First-principles data

At the PET-MAD-S 1.6 (machine-learned potential) level, CsPtF₆ (space group R3̄m) ([11̄00] axis strained uniaxially by -2%) shows an energy relative to the unstrained structure of 0.849 meV per atom and a uniaxial stress (+ tensile, − compressive) of -0.720 GPa. According to DFT (r2SCAN), Au₂Sn (space group Fm3̄m) has an E_f of 0.02 eV per atom. At the DFT (r2SCAN) level, Nb₃AlN₂ (space group P6₃/mmc) ((0001) plane strained biaxially by -1%) shows an electronic DOS in a window of about ±0.4 eV centered on the Fermi energy of 0.602 states/eV per atom, an energy relative to the unstrained structure of 2.898 meV per atom and a mean biaxial stress (tension positive) of -3.248 GPa. At the vdW-DF2 level, In₂AgAu₃Sn₃ (space group P3m1) (remark: doubtful: it includes the strain energy of another functional's geometry) shows an E_f of 0.02 eV per atom. At the vdW-DF2 level, bismuth bromide (space group P2₁/c) shows an effective mass of electrons of 0.66 mₑ. At the DFT (r2SCAN) level, YPt₂Ge₂ (space group I4/mmm) shows a mean atomic volume of 18.5 A^3/atom. At the GW (G0W0 from r2SCAN) level, tetradymite-type Bi₂Se₂Te shows a calculated lowest direct band-gap energy E_dir of 1.099 eV. Experiment gives Bi2Se2Te (alloy, R-3m) a band gap of 0.25 eV (ARPES at 10-80 K). According to DFT (r2SCAN), MgCd4Zn3Te8 (space group P3m1) has a mean atomic volume of 32.5 A^3/atom. At the DFT (r2SCAN) level, Nb₂WMoO₈ (space group Cmmm) shows a B_0 of 244 GPa. At the r2SCAN+rVV10 level, As₄Se₂S₃ (space group C2/c) (remark: doubtful) shows an extinction coefficient κ (λ = 589 nm) of 0.919. At the vdW-DF-C09 level, LiTlO (space group Pmmn) (remark: doubtful: it includes the strain energy of another functional's geometry) shows an E_f of -1.32 eV per atom. According to DFT (PBEsol), Na₂BePbP₂ (space group P3m1) has a volumetric mass density of 4.161 g/cm^3, an average nearest-neighbor distance ⟨d_NN⟩ of 2.591 Å, an a-axis length of 3.794 Å, a unit-cell parameter c of 10.38 Å and an avg. NN distance at the Pb site (3 neighbors) of 2.626 Å.